GeTeO4 in Cmmm by GGA-PBE => mean atomic volume 12.3 Å³ per atom
RuHfSr₂O₆ in P4/mmm by MACE-MPA-0 (machine-learned potential) (remark: not the ground state) => mean atomic volume 13.5 Å³ per atom
rock-salt chromium mononitride in Fm3̄m by GGA-PBE (remark: not the ground state) => mean atomic volume 8.9 Å³ per atom; vs measured: volume = 8.92 Å³/atom (diffraction)
BiSi₃ in Im3̄m, -1% (001) biaxial strain by WC => mean atomic volume 20.2 Å³ per atom
WCdPb₂O₆ in Imm2 by SevenNet-0 (machine-learned potential) => mean atomic volume 15.6 Å³ per atom
willemite-II silicon nitride by GGA-PBEsol => mean atomic volume 9.6 Å³ per atom; vs measured: Si3N4 (P63/m): volume = 10.39 Å³/atom (200 K, diffraction)
rock-salt lutetium monotelluride by PBE+D3(BJ) => mean atomic volume 26.7 Å³ per atom; vs measured: volume = 26.48 Å³/atom (diffraction)
D022 niobium trialuminide by GGA-PBE => mean atomic volume 16.0 Å³ per atom
ZrGeTe in P4/nmm, -1.2% uniaxial strain along [001] by PET-OMat-S+D3(BJ) (machine-learned potential) => mean atomic volume 20.9 Å³ per atom; vs measured: unstrained ZrGeTe (P4/nmm): volume = 21.42 Å³/atom (diffraction)
Pb₃GeSi₂N₈ in Pm by PET-MAD-S 1.6 (machine-learned potential) => mean atomic volume 14.2 Å³ per atom
VPbN₂F₂ in Pm by GGA-PBEsol => mean atomic volume 13.9 Å³ per atom
ordered Sn₀.₁₂₅Ge₀.₈₇₅ in Amm2 by GFN1-xTB (tight binding) => mean atomic volume 25.3 Å³ per atom
wurtzite indium(III) phosphide by GGA-PBE => mean atomic volume 26.4 Å³ per atom; vs measured: InP (F-43m): volume = 25.27 Å³/atom (diffraction)
C15 Zn₂Hf by PET-MAD-S 1.6 (machine-learned potential) => mean atomic volume 15.9 Å³ per atom; vs measured: volume = 16.34 Å³/atom (diffraction)
ordered SrZr₀.₅Ti₀.₅O₃ in I4/m by WC => mean atomic volume 12.8 Å³ per atom
Y2HfTiO7 in Cm, +0.5% biaxial strain in the (100) plane by PET-OMAD-S (machine-learned potential) => mean atomic volume 15.3 Å³ per atom
alpha-cadmium sulphate in Pmn2₁ by SevenNet-l3i5 (machine-learned potential) => mean atomic volume 13.1 Å³ per atom; vs measured: volume = 12.12 Å³/atom (diffraction)
ordered MgSn₀.₅Si₀.₅N₂ in I4̄, +2% (001) biaxial strain by PET-OMAD-S+D3(BJ) (machine-learned potential) => mean atomic volume 12.1 Å³ per atom
TiWAgCu2 in I4mm by GGA-PBEsol => mean atomic volume 14.2 Å³ per atom
NiCoSi in F4̄3m by GGA-PBEsol => mean atomic volume 12.3 Å³ per atom
Co₂Ba₂OS₂F₂ in I4/mmm by PET-OMat-S (machine-learned potential) => mean atomic volume 18.4 Å³ per atom
titanium(IV) sulfide in Pa3̄ by PET-OMAD-S (machine-learned potential) => mean atomic volume 17.4 Å³ per atom; vs measured: TiS2 (C2/m): volume = 39.12 Å³/atom (diffraction)
Mo₃TaS₅Se₃ in P3m1 by r2SCAN+D3(BJ) => mean atomic volume 19.2 Å³ per atom
rock-salt tin(II) telluride, +2% (001) biaxial strain by GGA-PBE => mean atomic volume 34.8 Å³ per atom; vs measured: unstrained SnTe (Fm-3m): volume = 31.45 Å³/atom (diffraction)
Ge4SSe2Te in Pm, +2.4% uniaxial strain along [100] by rev-vdW-DF2 => mean atomic volume 24.4 Å³ per atom
HfPbCSn in P3m1 by MACE-MPA-0 (machine-learned potential) => mean atomic volume 22.0 Å³ per atom
ZnBe₃O₄ in I4̄2m, +1% (001) biaxial strain by PET-MAD-S 1.6 (machine-learned potential) => mean atomic volume 8.0 Å³ per atom
Ru₃TiO₈ in P2/m by GGA-PBEsol => mean atomic volume 10.3 Å³ per atom
monoclinic sodium hydroxide in P2₁/m by GGA-PBE => mean atomic volume 11.2 Å³ per atom; vs measured: volume = 10.98 Å³/atom (diffraction)
ordered SrHf₀.₅Ti₀.₅O₃ in P4/mmm, P = 12 GPa by GGA-PBEsol => mean atomic volume 12.2 Å³ per atom
ordered BaSnSe₁.₅Te₁.₅ in Cm by MACE-MPA-0 (machine-learned potential) (remark: doubtful: it relaxed to a cell whose proportions differ from the given one's by over 8%) => mean atomic volume 36.1 Å³ per atom
Ba2ZrHfO6 in P4/mmm by SevenNet-l3i5 (machine-learned potential) => mean atomic volume 15.1 Å³ per atom